Formula & Space group & Case & Functional & Remark & Result & experimental value \\
\hline
ordered Ba0.5Ca0.5Mn2As2 & Pm, no. 6 & - & PET-OMat-S (machine-learned potential) & - & volume 20 Å³ per atom & - \\
BS (boron monosulfide) & Fmm2, no. 42 & - & r²SCAN+rVV10 & - & mean electron effective mass 0.58 electron masses & - \\
CuLi2InF6 & R3 & - & DFT-HSE06 & - & volume 12 Å³ per atom & - \\
Al5NPAs3 & R3m, no. 160 & under 3 GPa pressure & GFN1-xTB (tight binding) & - & volume 19 Å³ per atom & - \\
Cu2ZnTiS2Se2 & Ama2, no. 40 & - & DFT-HSE06 & - & largest spin moment on one atom 0.421 μB & - \\
InAl2N2As & P3m1, no. 156 & - & vdW-DF2 & - & volume 17 Å³ per atom & - \\
NbMoRuCo & F-43m, no. 216 & uniaxial [111] strain of -1.2% & DFT-PBEsol & - & orbital moment of the most magnetic element 0.037 μB; energy relative to the unstrained cell 1.058 meV/atom; uniaxial stress, positive in tension -2.666 GPa & - \\
Cu2NiSn & P4/mmm, no. 123 & uniaxial [110] strain of -1.5% & DFT-r2SCAN & - & lattice constant a 3.676 Å; lattice constant c 3.956 Å; density 9.457 g/cm³; mean distance to the nearest neighbour 2.578 Å; shortest distance from Ni to its first shell of neighbours 2.578 Å; longest distance from Ni to its first shell of neighbours 2.700 Å & - \\
Sc3RhNi2Ge3 & Amm2, no. 38 & - & DFT-r2SCAN & - & longest distance from Sc to its first shell of neighbours 3.396 Å & - \\
Nb6MoCo5 & Immm & - & MACE-MPA-0 (machine-learned potential) & - & volume 15 Å³ per atom & - \\
UCo3 & R-3m, no. 166 & - & DFT-PBEsol & - & density of states within about 0.4 eV of the Fermi level 1.607 states/eV per atom & - \\
RuWO5 & C2/c, no. 15 & same cell size and shape as TaWO5 & PBEsol+DMFT & - & largest lasting moment of a d shell in the paramagnet 1.447 μB; largest instantaneous moment of a d shell 1.950 μB & - \\
ordered Mg0.5Cd0.5S0.75Se0.25 & Cmm2, no. 35 & - & DFT-PBEsol & - & lattice constant a 8.232 Å; lattice constant b 8.250 Å; lattice constant c 5.760 Å; density 3.808 g/cm³; mean distance to the nearest neighbour 2.485 Å & - \\
Al2TaC2 & C2/c, no. 15 & - & PET-OMat-S (machine-learned potential) & - & lowest optical phonon at the zone centre (negative if imaginary) 63.46 cm⁻¹ & - \\
NaCa2Fe2N3 & Cc, no. 9 & - & DFT-r2SCAN & - & volume 15 Å³ per atom & - \\
Pt2NiAgCo8 & P2/m, no. 10 & uniaxial [010] strain of +1% & DFT-HSE06 & - & net magnetic moment 1.5 μB per atom & - \\
Nb3MnSi2Sn2 & P-6m2, no. 187 & same cell size and shape as Nb3TiSi2Sn2 & DFT-HSE06 & - & theoretical band gap 0.0 eV & - \\
HfTiCoSi2 & I-4m2, no. 119 & - & DFT-HSE06 & - & theoretical band gap 0.0 eV & - \\
Pd4Ag5 & C2/m, no. 12 & - & DFT-r2SCAN & - & lattice constant a 8.918 Å; lattice constant b 4.038 Å; lattice constant c 8.488 Å; density 11.00 g/cm³; mean distance to the nearest neighbour 2.816 Å; β of the conventional cell 107.7 ° & - \\
Sn2Pb2GeSTe4 & Imm2, no. 44 & -0.5% equibiaxial strain in (001) & DFT-PBEsol & - & hole mass (harmonic mean over directions) 0.079 m_e; energy relative to the unstrained cell 0.746 meV/atom; mean in-plane stress, positive in tension -0.693 GPa & - \\
Ni7Ag2 & P-62m, no. 189 & same cell size and shape as Ni7Cu2 & EAM (force field) & - & elastic constant C44 9.84 GPa; Poisson's ratio (Hill average) 0.425; longitudinal speed of sound in a polycrystal 4.965 km/s; transverse speed of sound in a polycrystal 1.794 km/s; elastic Debye temperature 269.9 K & - \\
CsCl-type cobalt monosilicide & - & +1.6% strain along the [001] axis, no transverse cell relaxation & DFT-r2SCAN & - & mean Fermi velocity 2.712 10⁵ m/s; spin polarisation near the Fermi level -61.55 %; largest spin moment on one atom 0.951 μB; energy relative to the unstrained cell 2.745 meV/atom; uniaxial stress, positive in tension 5.369 GPa & - \\
FeIrZn4 & C2/m, no. 12 & - & DFT-HSE06 & - & formation energy -0.2 eV per atom & - \\
ordered Ta0.5Nb0.5N & P-3m1, no. 164 & (11-20) plane strained biaxially by +1.5%, remaining dimensions unchanged & DFT-r2SCAN & doubtful & mean Fermi velocity 4.406 10⁵ m/s & - \\
In2AsB2P5 & I-4m2, no. 119 & - & PET-OMat-S (machine-learned potential) & doubtful: it relaxed to a cell whose proportions differ from the given one's by over 8% & formation energy 0.1 eV per atom & - \\
α-tetrathiafulvalene (C6H4S4) & P21/c, no. 14 & under 0.5 GPa pressure & HSE06+D3(BJ) & doubtful & mean electron effective mass 1.25 electron masses & - \\
C12H4N2Te2 & P-1 & - & rVV10 & - & shear modulus (Hill average) 3.92 GPa; Young's modulus (Hill average) 10.69 GPa; Poisson's ratio (Hill average) 0.362 & - \\
C2H6Mg & P21/c, no. 14 & - & HSE06+D3 & - & theoretical band gap 4.9 eV & - \\
ordered KAuSe0.5S2.5 & C2, no. 5 & - & BLYP & - & formation energy -0.6 eV per atom & - \\
NpB6 (neptunium hexaboride) & P4/mmm, no. 123 & - & DFT-PBEsol & - & volume 10 Å³ per atom & - \\
Bi2WO6 & Aea2 & -3% biaxial strain in the (001) plane & DFT-PBEsol & - & volume 13 Å³ per atom & unstrained Bi2WO6 (Pca21): volume = 13.53 Å³/atom (296 K, diffraction) \\
orthorhombic iron tetraboride & - & uniaxial [010] strain of +1% & MACE-MPA-0 (machine-learned potential) & - & energy relative to the unstrained cell 1.333 meV/atom; uniaxial stress, positive in tension 6.020 GPa & - \\